Computed values

Formula & Space group & System & Theory & Result & lab value \\
\hline
orthorhombic NaLi₂Zr₃Rh₃Sn₃ & #44 & - & HISS & computed minimum direct band gap 1.816 eV & - \\
orthorhombic Cd₂HgS₂Te & #44 & - & HISS & computed minimum direct band gap 1.271 eV & - \\
trigonal LiIrTe₂ & #164 & - & B1WC & computed minimum direct band gap 1.178 eV & - \\
Na3TeO3F3 & R3 & at 6 GPa & WC & computed minimum direct band gap 3.090 eV & - \\
perovskite BiInO₃ & #33 & +2.4% equibiaxial strain in (001) & mBEEF & computed minimum direct band gap 3.331 eV & - \\
trigonal TlNaCu₂Se₂ & #164 & lattice fixed to that of KNaCu₂Se₂ & HSE06 & computed minimum direct band gap 1.173 eV & - \\
Mg3ZnO4 & Pm-3m & at 15 GPa & HSEsol & computed minimum direct band gap 5.945 eV & - \\
C & Fd-3m & -1.5% biaxial strain in the (110) plane & HSEsol & computed minimum direct band gap 6.736 eV & unstrained C (diamond, Fd-3m): smallest direct gap 7.2 eV (298 K) \\
hexagonal LiBa₂AgAs₂ & #187 & - & LDA & computed minimum direct band gap 0.436 eV & - \\
Ga2Al3Sb5 & R3m & - & r2SCAN0 & computed minimum direct band gap 2.001 eV & - \\
monoclinic Cs₂Li₃I₅ & #12 & at p = 2 GPa & HSE06 & computed minimum direct band gap 5.276 eV & - \\
orthorhombic Ga₂Al₃N₅ & #44 & at p = 20 GPa & HSE06 & computed minimum direct band gap 4.703 eV & Ga2Al3N5 (alloy, P63mc): band gap 5.0 eV (film, 10 K, band-edge photoluminescence peak) \\
rhombohedral Cd₅S₂Se₃ & #160 & +1% equibiaxial strain in (0001) & HSE06 & computed minimum direct band gap 1.538 eV; E_strain 1.581 meV per atom; ⟨σ∥⟩ (tension positive) 0.913 GPa & - \\
rhombohedral ScAuO₂ & #166 & +3% equibiaxial strain in (0001) & mBJ & computed minimum direct band gap 2.663 eV & - \\
MgMn2O8 & P-3m1 & - & rVV10 & computed minimum direct band gap 1.589 eV & - \\
rhombohedral InAl₃P₂As₂ & #160 & at p = 2 GPa & r²SCAN & computed minimum direct band gap 2.300 eV & - \\